Calculated properties

PET-OMat-S (machine-learned potential) predicts that ψ-Au₃In₂ (under uniaxial strain of +0.5% in the [112̄0] direction) has an elastic strain energy of -0.102 meV/atom and a σ_uniaxial (tensile > 0) of -0.296 GPa. DFT (PBE) gives rhombohedral SbY₃O₆ (R3) a theoretical E_gap of 3.09 eV. As measured, unstrained NiO (rocksalt (cubic), antiferromagnetic, Fm-3m) has an ordered moment of 1.77 μB (for Ni). LDA+U gives tetragonal NiO (nickel oxide) (P4/nmm) (in the unit cell of SnO) an average DOS within approximately ±0.4 eV of the Fermi level of 0.484 states/eV per atom, a spin polarization around the Fermi energy of -47.56 % and a maximum spin magnetic moment on a single atom of 1.192 μ_B. DFT (PBEsol) gives Y2ScAlN4 (Cm) an atomic volume of 12.3 Å³/atom. In experiments on unstrained SiO2 (quartz, P3121), a = 4.913, c = 5.405 Å (298 K) and the density is 2.6 g/cm³ (citrine variety). DFT (PBE) predicts that alpha-quartz SiO2 (P3121) (+1% biaxial strain in the (11-20) plane) has a cell parameter a of 5.054 angstrom, a c-axis length of 5.562 angstrom, a mass density of 2.447 g cm⁻³, an average nearest-neighbour interatomic distance of 1.624 angstrom, a shortest O nearest-neighbour distance of 1.624 angstrom and a longest O bond length in the first coordination shell of 1.627 angstrom. DFT (PBEsol) gives monoclinic SiGe₃O₈ (C2) (under uniaxial strain of +2% in the [010] direction) an electron effective mass m* of 0.50 m_e. SevenNet-0 (machine-learned potential) gives tetragonal SrAu₂Se₄ (I4₁/a) (remark: without LO-TO splitting) a highest optical phonon frequency at Γ of 192 cm^-1. When Al (Fm-3m) is measured, the C44 is 28.3 GPa (at room temperature, on a single crystal), the Poisson's ratio is 0.334, the longitudinal speed of sound is 6.42 km/s (polycrystal, 295 K), the transverse speed of sound is 3.1 km/s (torsion wave in bar) and the Debye temperature is 398 K (calorimetric, fitted to heat capacity curve). DFT (PBEsol) predicts that Al (aluminum) has a C44 of 34.03 GPa, a Poisson's ratio (Voigt–Reuss–Hill average) of 0.336, a polycrystalline longitudinal sound velocity of 6.674 km s⁻¹, an isotropic aggregate VS of 3.318 km s⁻¹ and an elastic-constant Debye temperature TD of 438.6 K. DFT (PBEsol) gives monoclinic Cd₃Be₃S₅Se (Cm) a Be-site bond length averaged over the 4 nearest neighbours of 2.214 angstrom. DFT (PBEsol) gives cubic Ag₄NBr (P4̄3m) (remark: without LO-TO splitting) a highest optical phonon frequency at Γ of 588 cm^-1. Experiment gives MgTiO3 (R-3) a formation enthalpy of -1571.1 kJ/mol (298 K). SCAN gives MgTiO3 (P4mm) a formation enthalpy of -3.06 eV/atom. DFT (LDA) predicts that orthorhombic Ti₃Cu₂Al (Pmmn) (under uniaxial strain of +0.8% in the [010] direction) has an average DOS within approximately ±0.4 eV of the Fermi level of 0.636 states/eV per atom, an elastic strain energy of 0.179 meV/atom and a σ_uniaxial (tensile > 0) of 0.703 GPa.